DFT (r2SCAN) run on intermetallic HfPd9Zn2 (#123) finished: calculated bandgap = 0.0 eV
hybrid DFT (HSE06) run on francium gallium sulfide (FrGaS2) (#15) finished: calculated bandgap = 4.2 eV
hybrid DFT (HSE06) run on uranium plutonium oxide (U2PuO6) (#71) finished: calculated bandgap = 0.9 eV
hybrid DFT (HSE06) run on yttrium chromium sulfide (Y3CrS6) (#58) finished: calculated bandgap = 1.2 eV
r2SCAN+rVV10 run on europium tin sulfide (EuSnS2) (#14) finished: calculated bandgap = 0.1 eV
hybrid DFT (HSE06) run on barium magnesium arsenide (Ba2MgAs2) (#36) finished: calculated bandgap = 1.5 eV
DFT (r2SCAN) run on intermetallic Ca3Ag2 (#71) finished: calculated bandgap = 0.0 eV
DFT (r2SCAN) run on intermetallic Pd2NbIn (#123) finished: calculated bandgap = 0.0 eV
DFT (r2SCAN) run on intermetallic Sr2Ca (#8) finished: calculated bandgap = 0.0 eV
DFT (r2SCAN) run on strontium manganese platinum germanide (Sr2MnPt4Ge3) (#115) finished: calculated bandgap = 0.0 eV
hybrid DFT (HSE06) run on MoRh6Pt (P4/mmm) finished: calculated bandgap = 0.0 eV
DFT (r2SCAN) run on K2SiO3 (P21/c) finished: calculated bandgap = 4.5 eV
hybrid DFT (HSE06) run on KLi2PbF8 (P-1) finished: calculated bandgap = 4.2 eV
hybrid DFT (HSE06) run on V2Te2O9 (#43) finished: calculated bandgap = 3.6 eV [experiment: optical gap 2.0 eV (roughly, from the cutoff near 620 nm, at an unstated temperature, by optical transmission, on a single crystal)]
DFT (r2SCAN) run on intermetallic BaScZn10 (#47) finished: calculated bandgap = 0.0 eV
DFT (r2SCAN) run on lithium barium germanide (LiBa2Ge3) (#70) finished: calculated bandgap = 0.2 eV
hybrid DFT (HSE06) run on Tl3PmDy2Se6 (C2/m) (remark: 4f levels left out) finished: calculated bandgap = 1.7 eV
hybrid DFT (HSE06) run on magnesium manganese oxide (Mg3MnO4) (#47) finished: calculated bandgap = 3.9 eV
hybrid DFT (HSE06) run on La6Ge3S14 (P3) finished: calculated bandgap = 1.9 eV
hybrid DFT (HSE06) run on TaCl2F2 (#71) finished: calculated bandgap = 3.1 eV
DFT (r2SCAN) run on intermetallic Ca3RhGa2 (#62) finished: calculated bandgap = 0.0 eV
hybrid DFT (HSE06) run on strontium titanium nickel phosphide (SrTiNiP2) (#119) finished: calculated bandgap = 0.5 eV
hybrid DFT (HSE06) run on Ne (#225) finished: calculated bandgap = 14.9 eV [experiment: Ne (Fm-3m): band gap 21.58 eV (at an unstated temperature, by optical transmission, on a film)]
DFT (r2SCAN) run on PaOsPO (#129) finished: calculated bandgap = 0.1 eV